compound & symmetry & system & theory & volume [Å³/atom] & experiment \\
\hline
Ga$_{2}$Mg$_{4}$Y$_{3}$ & P$\bar{6}$2m, #189 & - & r2SCAN & 23.8 & - \\
Ga$_{3}$Nb$_{2}$Hf$_{3}$B & P6$_{3}$/mcm, #193 & - & r2SCAN & 16.7 & - \\
As4 Mo1 Rb2 Ru3 & C222, #21 & - & r2SCAN & 23.1 & - \\
Ni$_{2}$NaSe$_{2}$ & I4/mmm, #139 & - & r2SCAN & 18.4 & - \\
SnTiF$_{8}$ & P2/c, #13 & - & r²SCAN+rVV10 & 13.3 & - \\
PtZrGe & Pnma, #62 & - & PBE & 17.4 & volume = 16.91 Å³/atom (295 K, diffraction) \\
CoLiCs$_{2}$F$_{6}$ & P$\bar{3}$m1, #164 & - & r²SCAN+rVV10 & 15.9 & - \\
W$_{2}$AgTlO$_{8}$ & P2, #3 & - & r2SCAN & 12.9 & - \\
PdIrF8 & P4212 & - & PBE & 21.1 & - \\
ScRu3B & Pm-3m & - & PBE & 14.0 & - \\
LuLiTe$_{2}$ & R$\bar{3}$m, #166 & - & r²SCAN+rVV10 & 27.4 & - \\
ZnCu$_{3}$AsO$_{8}$ & R$\bar{3}$m, #166 & - & r2SCAN & 10.4 & - \\
ScAgSe$_{2}$ & P$\bar{3}$m1, #164 & - & HSEsol & 21.1 & - \\
K$_{4}$Ta$_{3}$O$_{10}$H$_{2}$ & Amm2, #38 & - & r2SCAN & 12.1 & - \\
Al$_{2}$ThLa & I$\bar{4}$m2, #119 & - & r2SCAN & 28.2 & - \\
Ag$_{2}$YbSrSb$_{2}$ & P3m1, #156 & spin polarization neglected & r2SCAN & 26.6 & - \\
Na$_{3}$BN$_{2}$ & P2$_{1}$/c, #14 & - & r2SCAN & 13.6 & volume = 13.87 Å³/atom (diffraction) \\
AuMn$_{2}$TlTe$_{4}$ & Imma, #74 & - & r²SCAN+rVV10 & 26.5 & - \\
WTiC$_{2}$ & R$\bar{3}$m, #166 & - & PBE & 10.3 & - \\
kesterite copper zinc tin sulphide & - & - & PBE & 20.4 & volume = 20.02 Å³/atom (293 K, diffraction) \\
barium carbonate (BaCO$_{3}$) & P4$_{1}$2$_{1}$2, #92 & - & r2SCAN & 15.0 & BaCO3 (Pnma): volume = 15.23 Å³/atom (298 K, diffraction) \\
AuPd$_{5}$Eu$_{2}$ & P4/mmm, #123 & - & r2SCAN & 18.3 & - \\
arsenopyrite (iron arsenide sulfide) & - & - & r2SCAN & 14.2 & volume = 14.62 Å³/atom (diffraction) \\
CoB2O4 & I-4 & - & r2SCAN & 8.3 & - \\
LiGeP & R$\bar{3}$m, #166 & - & rev-vdW-DF2 & 17.5 & - \\
TaTi$_{6}$Zr$_{2}$ & P3m1, #156 & - & r2SCAN & 18.9 & - \\
Tl$_{8}$Rb$_{2}$S$_{5}$ & I422, #97 & - & PBEsol & 29.4 & - \\
Pt1 Rh1 Sc2 & Fm$\bar{3}$m, #225 & - & PBE & 17.4 & - \\
Co$_{2}$KSe$_{2}$ & I4/mmm, #139 & - & PBE & 20.1 & - \\
Ba5In4Te4S7 & Imm2 & - & HSEsol & 30.9 & volume = 31.43 Å³/atom (293 K, diffraction) \\
Ni$_{2}$LaH$_{7}$ & P6/mmm, #191 & - & r2SCAN & 7.8 & - \\
Bi$_{2}$AgCsS$_{4}$ & Cmc2$_{1}$, #36 & - & r²SCAN+D3 & 28.0 & - \\